NaLiB2O4 (#82), -2.4% uniaxial strain along [110]
functional: GGA-PBE
c-axis length: 19.66 Å
calculated density: 2.977 g cm⁻³
average nearest-neighbor distance: 1.650 Å
minimum first-shell distance around Li: 2.055 Å
d_max from Li to its first coordination shell: 2.140 Å
strain averaged over the two transverse directions: 0.819 %

RuCo4Si10 (#71), +1.5% biaxial strain in the (001) plane, other dimensions held
functional: DFT-LDA
DOS near E_F (about ±0.4 eV): 0.452 states/eV per atom

HfZrTiSiO8 (#3), +2% biaxial strain in the (100) plane
functional: DFT-LDA
strain energy: 6.519 meV/atom
direction-averaged in-plane stress σ_ip (positive for tension): 4.458 GPa

SbTe2, sheet, on the lattice of CoTe2
functional: GGA-PBEsol
DOS near E_F (about ±0.2 eV): 0.495 states/eV per atom

RuB2 (Pmmn)
functional: GGA-PBE
unit-cell parameter a: 2.877 Å
b lattice parameter: 4.653 Å
c-axis length: 4.050 Å
calculated density: 7.515 g cm⁻³
average nearest-neighbor distance: 1.938 Å
measured: a = 4.645, b = 2.865, c = 4.046 Å (orthorhombic layered, puckered boron honeycomb, powder x-ray diffraction, on the paper's own axes), density 7.567 g/cm³ (X-ray)

ordered Sn0.5Ge0.5O2 (#109)
functional: r²SCAN
remark: doubtful: it includes the strain energy of another functional's geometry
enthalpy of formation: -1.82 eV per atom

Pb2ZrTiO6 (Pmm2)
functional: GGA-PBE
enthalpy of formation: -2.41 eV per atom

h-BN, at 0.5 GPa
functional: r2SCAN+rVV10
remark: doubtful
reciprocal of the direction-averaged inverse hole effective mass: 0.982 m_0

SnO (#64), started as Cmce (form 1)
functional: DFT-LDA
V/N: 16.5 Å³/atom
measured: SnO (P4/nmm): volume 17.46 Å³/atom (diffraction)

CuAsS2 (#115), on the lattice of CuAsSe2
functional: rSCAN
DOS near E_F (about ±0.2 eV): 0.388 states/eV per atom
mean magnitude of the group velocity on the Fermi surface: 3.393 10⁵ m/s

Co5Al2Cu (P3m1)
functional: r²SCAN
magnetic moment per atom: 0.98 μB per atom

Pd2TeSeS2 (#4), at 4 GPa
functional: GGA-PBE
DOS near E_F (about ±0.4 eV): 0.550 states/eV per atom

ordered Hf0.5Zr0.5Si (#26), +1.2% shear strain between [001] and [010]
functional: GGA-PBE
DOS near E_F (about ±0.2 eV): 0.254 states/eV per atom
strain energy: 0.756 meV/atom
shear stress τ: 1.151 GPa

In3P2Sb (#156), -2% biaxial strain in the (0001) plane
functional: GGA-PBEsol
strain energy: 9.334 meV/atom
direction-averaged in-plane stress σ_ip (positive for tension): -2.475 GPa

Al3PSb2 (#156)
functional: GGA-PBEsol
enthalpy of formation: -0.19 eV per atom

NiIn2SnO6 (P-6m2), +3.6% biaxial strain in the (0001) plane, other dimensions held
functional: GGA-PBEsol
DOS near E_F (about ±0.2 eV): 0.156 states/eV per atom
direction-averaged in-plane stress σ_ip (positive for tension): 11.18 GPa

CaIrO3-type NaMgF3
functional: GGA-PBEsol
wavenumber of the lowest-lying optical phonon at the Brillouin zone centre (negative if imaginary): 103.7 1/cm
direction-averaged optical dielectric constant: 1.977
static refractive index n(0) averaged over directions: 1.406
measured: NaMgF3 (orthorhombic perovskite (neighborite), Pnma): refractive index 1.364 (at 589 nm)

SnSi2C3 (P3m1)
functional: MACE-MPA-0+D3(BJ) (machine-learned potential)
enthalpy of formation: 0.14 eV per atom

NaCl-type AgCl
functional: GW (G0W0@PBEsol)
theoretical VBM–CBM gap: 2.10 eV
measured: band gap 3.2 eV (rock-salt, 300 K, indirect)

ordered Ga1.5Al0.5O3 (#146)
functional: GGA-PBEsol
reciprocal of the direction-averaged inverse hole effective mass: 1.486 m_0

WReS2Te2 (P-6m2)
functional: PBE+D3(BJ)
DOS near E_F (about ±0.2 eV): 0.384 states/eV per atom

rutile IrO2
functional: DFT-LDA
V/N: 10.2 Å³/atom
measured: volume 10.68 Å³/atom (diffraction)

ZrSn3S6Te2 (#8)
functional: GGA-PBE
unit-cell parameter a: 13.17 Å
b lattice parameter: 8.129 Å
c-axis length: 7.313 Å
calculated density: 4.505 g cm⁻³
average nearest-neighbor distance: 2.639 Å
lattice parameter β (conventional cell): 122.6 °

Nb2C (#164), -1% biaxial strain in the (0001) plane
functional: GGA-PBE
wavenumber of the lowest-lying optical phonon at the Brillouin zone centre (negative if imaginary): 150.5 1/cm

V2SiN2S2 (#187)
functional: GGA-PBE
remark: doubtful
G_VRH: 119.2 GPa
isotropic Young's modulus in the Voigt–Reuss–Hill (VRH) scheme: 294.3 GPa
stiffness matrix element C11: 354.0 GPa
stiffness matrix element C12: 157.2 GPa
stiffness matrix element C13: 68.14 GPa
stiffness matrix element C33: 369.2 GPa

HgZnSTe (#160), at 4 GPa
functional: PET-MAD-S 1.6 (machine-learned potential)
V/N: 25.4 Å³/atom

hcp Au, -0.8% biaxial strain in the (11-20) plane
functional: PBE+D3
V/N: 17.2 Å³/atom
measured: unstrained Au (P63/mmc): volume 17.77 Å³/atom (diffraction)

Tl2Ga2SeTe3 (Fmm2), -0.75% uniaxial strain along [100]
functional: HSE06@PBE
theoretical direct band gap: 0.596 eV

Cd4ZnS3Se2 (#160), +0.8% biaxial strain in the (0001) plane
functional: r²SCAN
unit-cell parameter a: 4.184 Å
c-axis length: 51.08 Å
calculated density: 4.948 g cm⁻³
average nearest-neighbor distance: 2.533 Å
minimum first-shell distance around Se: 2.446 Å
d_max from Se to its first coordination shell: 2.641 Å

BaSrTi2O6 (P4mm)
functional: LAK
remark: doubtful: it includes the strain energy of another functional's geometry
enthalpy of formation: -3.46 eV per atom

FeS, sheet, +1.5% uniaxial strain in its plane, at right angles to a shortest lattice vector, other dimensions held
functional: GGA-PBEsol
DOS near E_F (about ±0.2 eV): 0.494 states/eV per atom
strain energy: 1.168 meV/atom
uniaxial membrane stress (negative in compression): 1.129 N/m

ordered Zr0.75Hf0.25O2 (#115)
functional: SevenNet-0 (machine-learned potential)
V/N: 11.6 Å³/atom